{"formula": "orthorhombic Mg5Pd2Sr", "sg": "Immm", "xc": "r2SCAN+D3(BJ)", "volume per atom [Å³ per atom]": 22.3}
{"formula": "orthorhombic CuNiRuTa", "sg": "Pmmm", "case": "(001) plane strained biaxially by -0.8%", "xc": "DFT (r2SCAN)", "lattice parameter a [Å]": 3.473, "unit-cell edge length b [Å]": 3.759, "lattice constant c [Å]": 4.005, "mass density [g cm⁻³]": 12.84, "mean nearest-neighbour distance [Å]": 2.559, "minimum first-shell distance around Cu [Å]": 2.559}
{"formula": "trigonal As2Cu2MgSr", "sg": "P-3m1", "xc": "DFT (r2SCAN)", "volume per atom [Å³ per atom]": 19.1}
{"formula": "hexagonal Al2BaO4", "sg": "P6_322", "xc": "DFT (PBEsol)", "volume per atom [Å³ per atom]": 14.8, "measured": "volume 14.82 Å³/atom (diffraction)"}
{"formula": "orthorhombic ordered NbAs0.25P0.75", "sg": "Pmm2", "xc": "DFT (r2SCAN)", "lowest ω_opt(Γ) (< 0 if imaginary) [cm^-1]": 88.53}
{"formula": "BiSbO3", "sg": "Pna21", "case": "+3% uniaxial strain along [100]", "xc": "DFT (PBEsol)", "volume per atom [Å³ per atom]": 17.3}
{"formula": "orthorhombic AgSSeTl", "sg": "I2_12_12_1", "xc": "PET-OMAD-S (machine-learned potential)", "volume per atom [Å³ per atom]": 26.6}
{"formula": "wolframite-type NbO4Sc", "sg": "P2/c", "case": "(001) plane strained biaxially by +3%", "xc": "hybrid DFT (HSE06)", "calculated lowest direct bandgap [eV]": 5.130, "measured": "unstrained NbO4Sc (monoclinic wolframite-type, P2/c): band gap 4.8 eV (powder, UV-vis diffuse reflectance)"}
{"formula": "Ca3Tl3SeS2Cl3", "sg": "Cm", "xc": "rVV10", "remark": "without LO-TO splitting", "top zone-centre optical mode [cm^-1]": 242}
{"formula": "IrAl7", "sg": "Pmmm", "xc": "GAM", "calculated energy band gap [eV]": 0.00}
{"formula": "cubic IrTi3", "sg": "Fm-3m", "xc": "r2SCAN-L", "remark": "doubtful: the cells may be in different spin or electronic states, so their differences needn't come from the stated change", "average DOS within approximately ±0.2 eV of the Fermi level [states/eV per atom]": 1.603, "mean carrier speed at the Fermi energy [10⁵ m/s]": 2.910}
{"formula": "triclinic BaPtS6", "sg": "P-1", "xc": "PBE0-1/3", "calculated energy band gap [eV]": 3.67}
{"formula": "tetragonal Pt2RhZn4", "sg": "I4/mmm", "xc": "hybrid DFT (HSE06)", "calculated energy band gap [eV]": 0.00}
{"formula": "tetragonal CaCu2Hf", "sg": "P4/mmm", "xc": "hybrid DFT (HSE06)", "formation energy from the elements [eV/atom]": -0.02}
{"formula": "triclinic InLiSeSnTe3", "sg": "P1", "xc": "PBE0-1/3", "calculated energy band gap [eV]": 3.09}
{"formula": "rhombohedral GaIn3SSe3", "sg": "R3m", "case": "at 1 GPa", "xc": "rVV10", "remark": "without LO-TO splitting", "top zone-centre optical mode [cm^-1]": 261}
{"formula": "cubic Al3Ti", "xc": "PBEsol+DMFT", "maximum long-time d-shell magnetic moment in the paramagnetic phase [μ_B]": 0.189, "largest unscreened (instantaneous) d-shell local moment [μ_B]": 1.657, "effective mass enhancement": 1.131}
{"formula": "Lu2GeMoO8", "sg": "I-4", "xc": "PET-MAD-S 1.6 (machine-learned potential)", "lowest ω_opt(Γ) (< 0 if imaginary) [cm^-1]": 92.00}
{"formula": "ZrSnPtS6", "sg": "P3m1", "case": "+0.75% shear strain between [11-20] and [1-100]", "xc": "r2SCAN+D3(BJ)", "mean nearest-neighbour distance [Å]": 2.501, "minimum first-shell distance around Zr [Å]": 2.549, "longest Zr–X distance (X = first-shell neighbor) [Å]": 2.556}
{"formula": "tetragonal GeNi2PY", "sg": "I4mm", "xc": "DFT (PBEsol)", "ab-plane ρ × λ [10⁻¹⁶ Ω m²]": 14.66, "out-of-plane (c-axis) ρλ product [10⁻¹⁶ Ω m²]": 8.953, "isotropic Poisson ratio (VRH)": 0.281, "v_L (polycrystal) [km/s]": 5.918, "shear sound speed (polycrystalline) [km/s]": 3.266, "Debye temperature (elastic) [K]": 443.5}
{"formula": "tetragonal AgIn3P2Se2", "sg": "P-4m2", "xc": "DFT (PBEsol)", "formation energy from the elements [eV/atom]": -0.28}
{"formula": "cubic Al2CaMg", "sg": "Fm-3m", "xc": "DFT (PBEsol)", "lowest ω_opt(Γ) (< 0 if imaginary) [cm^-1]": 169.3}
{"formula": "trigonal C5CrSi3Ti", "sg": "P3m1", "case": "(0001) plane strained biaxially by -1%", "xc": "DFT (r2SCAN)", "lattice parameter a [Å]": 3.107, "lattice constant c [Å]": 13.07, "mass density [g cm⁻³]": 3.709, "mean nearest-neighbour distance [Å]": 1.900, "minimum first-shell distance around Ti [Å]": 1.976, "longest Ti–X distance (X = first-shell neighbor) [Å]": 2.096}
{"formula": "cubic CH4", "sg": "I-43m", "case": "at 2 GPa", "xc": "HSE06+D3", "remark": "doubtful: the pseudopotential, basis or grid may have caused an error", "mass density [g cm⁻³]": 0.727}